r2SCAN meta-GGA predicts that TaO2I [Cmcm] has a high-frequency dielectric constant of 6.16.
r2SCAN meta-GGA predicts that lithium tetrafluoroberyllate [Cmcm] has a high-frequency dielectric constant of 1.93.
r2SCAN meta-GGA predicts that CsSbB2O6 [Pna21] has a high-frequency dielectric constant of 2.98, a minimum optical phonon frequency at q = 0 of -7 cm^-1 and a highest zone-centre vibrational frequency including the LO shift of 1483 cm^-1.
r2SCAN meta-GGA gives Hg2Nb2O7 pyrochlore a high-frequency dielectric constant of 6.91, a minimum optical phonon frequency at q = 0 of -109 cm^-1 and a highest zone-centre vibrational frequency including the LO shift of 872 cm^-1.
r2SCAN meta-GGA gives As2Te2S [P21/c] a high-frequency dielectric constant of 12.30.
r2SCAN meta-GGA gives ZrSnS4 [P-3m1] a high-frequency dielectric constant of 7.41.
r2SCAN meta-GGA predicts that MgAs2O6 [P-31m] has a high-frequency dielectric constant of 3.45, a minimum optical phonon frequency at q = 0 of 196 cm^-1, a highest zone-centre vibrational frequency including the LO shift of 793 cm^-1 and a mean polar phonon frequency of 354 cm^-1.
r2SCAN meta-GGA predicts that BaHgBO3 [C2/m] has a high-frequency dielectric constant of 3.65.
r2SCAN meta-GGA predicts that Na2CuP [Cmcm] has a high-frequency dielectric constant of 8.92.
r2SCAN meta-GGA gives Cs2BiReO6 [P3m1] a high-frequency dielectric constant of 2.61, a minimum optical phonon frequency at q = 0 of 28 cm^-1 and a highest zone-centre vibrational frequency including the LO shift of 926 cm^-1.
r2SCAN meta-GGA predicts that CsRa2LuS4 [Cmmm] has a high-frequency dielectric constant of 4.56.
r2SCAN meta-GGA gives NiSi3P4 [P-43m] a high-frequency dielectric constant of 16.97, a wavenumber of the softest optical phonon of 150 cm^-1, a highest zone-centre vibrational frequency including the LO shift of 512 cm^-1, a largest principal refractive index of 4.12 and a mean Born dynamical charge on Ni of -3.58 e.
r2SCAN meta-GGA gives TlLu(SO4)2 [C2/m] a high-frequency dielectric constant of 2.70.
r2SCAN meta-GGA gives caesium tetrafluoroborate [I4/mcm] a high-frequency dielectric constant of 1.87, a wavenumber of the softest optical phonon of 20 cm^-1, a highest zone-centre vibrational frequency including the LO shift of 1128 cm^-1 and a spectral width with ε′ < 0 between 770 and 1250 cm⁻¹ of 72 cm^-1.
r2SCAN meta-GGA gives arsenopyrite-type FeSbS a high-frequency dielectric constant of 22.85, a wavenumber of the softest optical phonon of 110 cm^-1, a highest zone-centre vibrational frequency including the LO shift of 444 cm^-1, a largest principal refractive index of 4.83 and a mean Born dynamical charge on Fe of -5.81 e.
r2SCAN meta-GGA predicts that KSmHf2O6 [Pmn21] has a high-frequency dielectric constant of 4.22, a minimum optical phonon frequency at q = 0 of 82 cm^-1, a highest zone-centre vibrational frequency including the LO shift of 802 cm^-1 and a mean polar phonon frequency of 204 cm^-1.
r2SCAN meta-GGA gives CdTiO3 [Pna21] a high-frequency dielectric constant of 6.15, a minimum optical phonon frequency at q = 0 of 84 cm^-1 and a highest zone-centre vibrational frequency including the LO shift of 785 cm^-1.
r2SCAN meta-GGA predicts that ZnSb2O3Cl2 [Pnma] has a high-frequency dielectric constant of 3.99.
r2SCAN meta-GGA gives thallium hexafluorogermanate [R3] a high-frequency dielectric constant of 2.50, a minimum optical phonon frequency at q = 0 of 40 cm^-1 and a highest zone-centre vibrational frequency including the LO shift of 617 cm^-1.
r2SCAN meta-GGA gives RhTaO4 [I41md] a high-frequency dielectric constant of 7.59, a minimum optical phonon frequency at q = 0 of 118 cm^-1 and a highest zone-centre vibrational frequency including the LO shift of 837 cm^-1.
r2SCAN meta-GGA gives magnesium aluminum oxide [R32] a high-frequency dielectric constant of 2.27, a minimum optical phonon frequency at q = 0 of 75 cm^-1 and a highest zone-centre vibrational frequency including the LO shift of 1110 cm^-1. As measured, MgAl2O4 (Fd-3m) has an electronic permittivity of 3 (from n squared).
r2SCAN meta-GGA predicts that AlWO4 [C2/m] has a high-frequency dielectric constant of 5.28, a minimum optical phonon frequency at q = 0 of 158 cm^-1, a highest zone-centre vibrational frequency including the LO shift of 898 cm^-1 and a mean polar phonon frequency of 248 cm^-1.
r2SCAN meta-GGA gives Rb3TaO4 [Cm] a high-frequency dielectric constant of 2.57.
r2SCAN meta-GGA predicts that NaCu3Te2 [R-3m] has a high-frequency dielectric constant of 10.07, a minimum optical phonon frequency at q = 0 of 30 cm^-1 and a highest zone-centre vibrational frequency including the LO shift of 203 cm^-1.
r2SCAN meta-GGA predicts that Pb2SeBr2 [Pnma] has a high-frequency dielectric constant of 7.48.
r2SCAN meta-GGA gives monoclinic silicon arsenide a high-frequency dielectric constant of 9.47.
r2SCAN meta-GGA gives cesium hexafluorogermanate [Fm-3m] a high-frequency dielectric constant of 2.01, a minimum optical phonon frequency at q = 0 of 64 cm^-1 and a highest zone-centre vibrational frequency including the LO shift of 618 cm^-1.
r2SCAN meta-GGA gives molybdenum(VI) oxide [Pm] a high-frequency dielectric constant of 5.06. In the lab, MoO3 (Pnma) shows an electronic permittivity of 5.31.
r2SCAN meta-GGA gives kyawthuite (bismuth antimonate) a high-frequency dielectric constant of 4.95, a wavenumber of the softest optical phonon of 59 cm^-1 and a highest zone-centre vibrational frequency including the LO shift of 774 cm^-1.
HSE06+D3 gives LiSbTe2 [R-3m] a high-frequency dielectric constant of 18.70, a minimum optical phonon frequency at q = 0 of 49 cm^-1 and a highest zone-centre vibrational frequency including the LO shift of 294 cm^-1.
r2SCAN meta-GGA predicts that lithium fluoride [Cmc21] has a high-frequency dielectric constant of 1.82, a minimum optical phonon frequency at q = 0 of 94 cm^-1 and a highest zone-centre vibrational frequency including the LO shift of 708 cm^-1. In experiments on LiF (Fm-3m), the electronic permittivity is 1.92.
r2SCAN meta-GGA predicts that Rb2KAu3Sb2 [R-3m] has a high-frequency dielectric constant of 8.32.